Computed values

Formula; Symmetry; System; observed; Theory; Result
VNi2Ga; Fm-3m; -; -; DFT (LDA); "D(E) averaged from about 0.2 eV below to about 0.2 eV above E_F 0.892 states/eV per atom; Fermi-surface average of v_F 2.324 10⁵ m/s; isotropic shear modulus μ (Hill approximation) 40.94 GPa; Young's modulus (Voigt–Reuss–Hill average) 115.8 GPa; second-order elastic constant C11 229.9 GPa; second-order elastic constant C12 223.7 GPa"
rocksalt tantalum monoxide; -; at the lattice parameters of TaC; -; DFT-PBEsol; "D(E) averaged from about 0.2 eV below to about 0.2 eV above E_F 0.645 states/eV per atom; Fermi-surface average of v_F 8.098 10⁵ m/s"
NiPtAl2; I-4m2; -; -; vdW-DF3-opt1; "D(E) averaged from about 0.2 eV below to about 0.2 eV above E_F 0.236 states/eV per atom; Fermi-surface average of v_F 7.842 10⁵ m/s"
Zr2B; R3m; -; -; DFT (r2SCAN); "D(E) averaged from about 0.2 eV below to about 0.2 eV above E_F 0.651 states/eV per atom; direction-averaged Drude plasma frequency 3.303 eV; Drude ħω_p (ab-plane component) 3.826 eV; Drude plasma energy ħω_p along the c axis 1.856 eV; direction-averaged ρλ 17.06 10⁻¹⁶ Ω m²; resistivity–mean free path product in the basal plane 13.16 10⁻¹⁶ Ω m²"
ZrRhPdCu; Pmmm; at the lattice parameters of ZrRhPdAu; -; hybrid DFT (HSE06); "D(E) averaged from about 0.2 eV below to about 0.2 eV above E_F 0.211 states/eV per atom; Fermi-surface average of v_F 4.060 10⁵ m/s"
V2TiMoSi4; Pmm2; -; -; TPSS; D(E) averaged from about 0.2 eV below to about 0.2 eV above E_F 0.671 states/eV per atom
TiNi5; Cmmm; -; -; DFT-PBEsol; D(E) averaged from about 0.2 eV below to about 0.2 eV above E_F 1.050 states/eV per atom
SrMgZnGa2; I-4m2; biaxial ε_∥ = +1.5%, (110) plane; -; rev-vdW-DF2; "D(E) averaged from about 0.2 eV below to about 0.2 eV above E_F 0.446 states/eV per atom; energy difference ΔE with respect to the unstrained lattice 2.742 meV per atom; average of the two in-plane principal stresses (tension taken as positive) 1.353 GPa"
Hf2ZnN; R-3m; biaxial ε_∥ = +2.4%, (0001) plane; -; MS-B86bl; "D(E) averaged from about 0.2 eV below to about 0.2 eV above E_F 0.372 states/eV per atom; Fermi-surface average of v_F 4.688 10⁵ m/s; energy difference ΔE with respect to the unstrained lattice 14.56 meV per atom; average of the two in-plane principal stresses (tension taken as positive) 6.568 GPa"
CdCaTe2; P4/mmm; -; -; r2SCAN+SOC; "D(E) averaged from about 0.2 eV below to about 0.2 eV above E_F 0.284 states/eV per atom; Fermi-surface average of v_F 2.958 10⁵ m/s"
Sr2CuSn3; Cm; -; -; rev-vdW-DF2; D(E) averaged from about 0.2 eV below to about 0.2 eV above E_F 0.490 states/eV per atom
AuCu; I41/amd; -; -; WC; "D(E) averaged from about 0.2 eV below to about 0.2 eV above E_F 0.302 states/eV per atom; Fermi-surface average of v_F 10.23 10⁵ m/s"
inverse perovskite Sc3InN; -; -3% [111] uniaxial strain, lateral dimensions fixed; -; DFT (r2SCAN); "D(E) averaged from about 0.2 eV below to about 0.2 eV above E_F 0.456 states/eV per atom; energy difference ΔE with respect to the unstrained lattice 12.20 meV per atom; σ (uniaxial, tension positive) -7.631 GPa"
Zr4C2SbP; P-6m2; -; -; r2SCAN+rVV10; D(E) averaged from about 0.2 eV below to about 0.2 eV above E_F 0.472 states/eV per atom
Ir (iridium); I4/mmm; -; -; HSE12; "D(E) averaged from about 0.2 eV below to about 0.2 eV above E_F 0.554 states/eV per atom; Fermi-surface average of v_F 12.35 10⁵ m/s"
Mg3Ir2RuIn3; P-62m; -; -; DFT (LDA); D(E) averaged from about 0.2 eV below to about 0.2 eV above E_F 0.682 states/eV per atom
La3Al2; Immm; -; -; SG4; "D(E) averaged from about 0.2 eV below to about 0.2 eV above E_F 0.818 states/eV per atom; isotropic shear modulus μ (Hill approximation) 27.33 GPa; Young's modulus (Voigt–Reuss–Hill average) 69.21 GPa; Voigt-Reuss-Hill Poisson ratio ν_VRH 0.266; longitudinal wave velocity of the polycrystalline aggregate 3.907 km/s; polycrystalline transverse sound velocity 2.205 km/s"
La2PdCuGe2; P-6m2; -; -; DFT (LDA); D(E) averaged from about 0.2 eV below to about 0.2 eV above E_F 0.651 states/eV per atom
LaRu2SiAs; I4mm; at 2 GPa; -; r2SCAN+SOC; D(E) averaged from about 0.2 eV below to about 0.2 eV above E_F 0.420 states/eV per atom
NbTaV; Imma; +3% shear deformation between [100] and [001]; -; DFT (r2SCAN); "D(E) averaged from about 0.2 eV below to about 0.2 eV above E_F 1.247 states/eV per atom; energy difference ΔE with respect to the unstrained lattice 2.129 meV per atom; σ_shear 1.343 GPa"
Nb2GaAl3; R-3m; at 6 GPa; -; r2SCAN+SOC; D(E) averaged from about 0.2 eV below to about 0.2 eV above E_F 0.520 states/eV per atom
TiCo2Sn; Fm-3m; at the lattice parameters of HfCo2Sn; unstrained TiCo2Sn (Fm-3m): ordered moment 1.03 μB (for Co, Moment per Co); DFT-PBEsol; "D(E) averaged from about 0.2 eV below to about 0.2 eV above E_F 0.334 states/eV per atom; Fermi-surface average of v_F 3.170 10⁵ m/s; spin polarization P close to the Fermi level 68.95 %; maximum local spin moment 1.069 Bohr magnetons"
Ir2Pt; Immm; -; -; LAK; "D(E) averaged from about 0.2 eV below to about 0.2 eV above E_F 1.196 states/eV per atom; Fermi-surface average of v_F 4.628 10⁵ m/s"
RhAu; I41/amd; at the lattice parameters of RhPt; -; HISS; "D(E) averaged from about 0.2 eV below to about 0.2 eV above E_F 0.349 states/eV per atom; spin polarization P close to the Fermi level -45.84 %; maximum local spin moment 1.281 Bohr magnetons"